DFT results

cubic In4CN3 (Pm-3m, no. 221) | MACE-MPA-0 (machine-learned potential) | volume per atom 13.0 Å³/atom
Mg2GeZnO4 (Amm2) | GGA-PBE | formation energy from the elements -1.80 eV/atom
monoclinic Y2GeSiO7 (Cm, no. 8), ε_[001] = -1.5%, uniaxial | SevenNet-l3i5+D3(BJ) (machine-learned potential) | ΔE vs. the undeformed cell 0.983 meV atom⁻¹ | tension-positive uniaxial stress -1.528 GPa
tetragonal HfZr2Nb2N5 (I4mm, no. 107) | SCAN | calculated VBM–CBM gap 0.00 eV
orthorhombic TiTaO4 (Cmmm, no. 65), under biaxial strain of -1% in the (100) plane | GGA-PBEsol | electronic DOS in a window of about ±0.2 eV centered on the Fermi energy 0.579 states/eV per atom | spin polarization around the Fermi energy 14.83 % | maximum site-projected spin moment 0.176 μ_B | ΔE vs. the undeformed cell 4.116 meV atom⁻¹ | half-trace of the in-plane stress tensor (compression negative) -5.504 GPa
PbCl2, 2D sheet, ε_biax = +4.5% in plane | HSE | conduction band minimum below the vacuum level 3.93 eV
Pb2HfNbO6 (P4/mmm) | r²SCAN | electronic DOS in a window of about ±0.2 eV centered on the Fermi energy 0.441 states/eV per atom
orthorhombic HfZr2SiO8 (Pmm2, no. 25) | SevenNet-0 (machine-learned potential) | min. optical phonon freq. at Γ (imag. as negative) -255.3 cm^-1
TiO2-II (Pbcn, no. 60), ε = +1.6% along [001], all other strain components zero | HSE | calculated VBM–CBM gap 4.01 eV; vs experiment: TiO2 (Pbcn): band gap = 3.18 eV (powder, nanostructure, valence-loss EELS and UV-VIS diffuse reflectance)
tetragonal ordered KBr0.5I0.5 (P4/mmm, no. 123) | GGA-PBE | ρ 3.195 g cm⁻³ | average nearest-neighbor distance 3.609 Å | a-axis lattice constant 4.200 Å | lattice parameter c 8.397 Å | mean bond length between the K site and its 14 nearest neighbours 3.879 Å
tetragonal ordered CuIn0.5Al0.5Se2 (I-4, no. 82) | r²SCAN+D3(BJ) | calculated minimum direct energy gap 0.713 eV
cubic Pt7Sb (Fm-3m, no. 225) | GGA-PBEsol | calculated VBM–CBM gap 0.00 eV
Mg2ZnO3 (P-3m1), +1.6% uniaxial strain along [0001], other dimensions held | GW (G0W0 from PBE) | calculated VBM–CBM gap 5.02 eV
trigonal HfTaAlC (P-3m1, no. 164), ε_[0001] = +2.4%, uniaxial | GGA-PBEsol | electronic DOS in a window of about ±0.2 eV centered on the Fermi energy 0.333 states/eV per atom
Janus SnSSe (P3m1), +1% biaxial strain in the (0001) plane | PBE+D3(BJ) | volume per atom 24.3 Å³/atom
C15 ZrZn2 (Fd-3m) | GGA-PBEsol | a-axis lattice constant 7.275 Å | ρ 7.659 g cm⁻³ | average nearest-neighbor distance 2.720 Å; vs experiment: a = 7.397 Å (diffraction), density = 7.16 g/cm³ (cubic)